Calculated properties

GGA-PBE gives CoNiO2 (R-3m) (+2.4% biaxial strain in the (11-20) plane) a calculated electronic band gap of 0.00 eV.

SCAN gives Ba1 O6 Pb1 Zr2 (Pmm2) a calculated electronic band gap of 3.89 eV.

LDA gives Na3H6TaO7 (R3) (+0.8% biaxial strain in the (0001) plane) a calculated electronic band gap of 4.08 eV.

rSCAN predicts that B1 In1 N1 P1 (P-6m2) has a calculated electronic band gap of 0.00 eV.

GW (G0W0@PBE) predicts that wurtzite AlP (P63mc) has a calculated electronic band gap of 2.80 eV. When AlP (F-43m) is measured, the band gap is 2.45 eV (300 K, indirect absorption edge).

RPBE predicts that O8 Ti3 V1 (P-4m2) (at 7.5 GPa) has a calculated electronic band gap of 0.00 eV.

HSE06@PBE gives ordered Ge1.5Si1.5N4 (Cc) (+2% biaxial strain in the (001) plane) a calculated electronic band gap of 4.27 eV.

AM05 gives In2Al3P2As3 (R3m) (at 2 GPa) a calculated electronic band gap of 0.85 eV.

PBE+rVV10L gives InGa2N3 (C222) a calculated electronic band gap of 0.71 eV.

HSE06@PBE gives C1 O2 (C2221) a calculated electronic band gap of 9.22 eV.

r²SCAN predicts that C1 N1 Ta2 W2 (P2/m) (-1.5% uniaxial strain along [100]) has a calculated electronic band gap of 0.00 eV.

PBE+U gives ordered Sn0.5Ge0.5O2 (Pmn21) a calculated electronic band gap of 0.43 eV.

LDA predicts that ordered TiSi0.75Ge0.25 (P2/m) (+1.6% uniaxial strain along [001]) has a calculated electronic band gap of 0.00 eV.

GGA-PBEsol predicts that C1 Ge1 Ta2 (Immm) has a calculated electronic band gap of 0.00 eV.

HSE06@PBE predicts that cubic SrSnO3 (Pm-3m) has a calculated electronic band gap of 3.20 eV. In the lab, SrSnO3 (perovskite, Pnma) shows an optical gap of 4.06 eV.

GGA-PBE gives As1 Bi1 (R3m) (on the lattice of BiSb) a calculated electronic band gap of 0.00 eV.

GGA-PBEsol predicts that In1 N8 Sc1 Y6 (R-3m) (-2% biaxial strain in the (10-10) plane) has a calculated electronic band gap of 0.25 eV.

LDA (VWN) predicts that ordered WS1.5Se0.5 (P3m1) (+0.5% biaxial strain in the (0001) plane) has a calculated electronic band gap of 0.75 eV.

LDA gives ordered Sn0.25Ge0.75Se (Pm) (-1.5% biaxial strain in the (001) plane) a calculated electronic band gap of 0.22 eV.

PBEsol+U predicts that Cd2 O8 S1 Se1 (Amm2) has a calculated electronic band gap of 2.11 eV.

GGA-PBE predicts that Pb4 Sn3 Te7 (C2/m) (+2% uniaxial strain along [100]) has a calculated electronic band gap of 0.33 eV.

r2SCAN+rVV10 predicts that Zn2InAl3O8 (Cm) has a calculated electronic band gap of 2.59 eV.

HSE06@PBE predicts that ordered Sr0.5Ca0.5F2 (R-3m) has a calculated electronic band gap of 9.15 eV.

r²SCAN gives Hf4 S5 Se2 Te1 (Cm) a calculated electronic band gap of 0.32 eV.

GGA-PBEsol gives anti-CdI2-type Ti2O (+1.5% biaxial strain in the (0001) plane) a calculated electronic band gap of 0.00 eV.

GGA-PBEsol gives Se2 Ta1 Te2 W1 (P3m1) (+1.5% biaxial strain in the (0001) plane) a calculated electronic band gap of 0.00 eV.

PBE0+D3(BJ)+SOC predicts that wurtzite InP (P63mc) has a calculated electronic band gap of 2.17 eV. When InP (P63mc) is measured, the band gap is 1.42 eV (nanostructure, 300 K, photoluminescence).

GGA-PBE gives Cu2 La1 (P6/mmm) (at 3 GPa) a calculated electronic band gap of 0.00 eV.

GGA-PBEsol gives NaSnP (P63mc) a calculated electronic band gap of 0.56 eV. Experiment gives NaSnP (P63mc) a band gap of 0.95 eV (powder, diffuse reflectance).

GGA-PBE gives In1 N1 (+0.75% biaxial strain in the (10-10) plane) a calculated electronic band gap of 0.00 eV. As measured, unstrained In1 N1 (P63mc) has a band gap of 0.7 eV (300 K, direct).

HSE06@PBE predicts that PbHg4Se5 (Imm2) has a calculated electronic band gap of 1.05 eV.

SCAN predicts that Br1 N1 Nb1 (Pmn21) (on the lattice of NbNCl) has a calculated electronic band gap of 0.00 eV.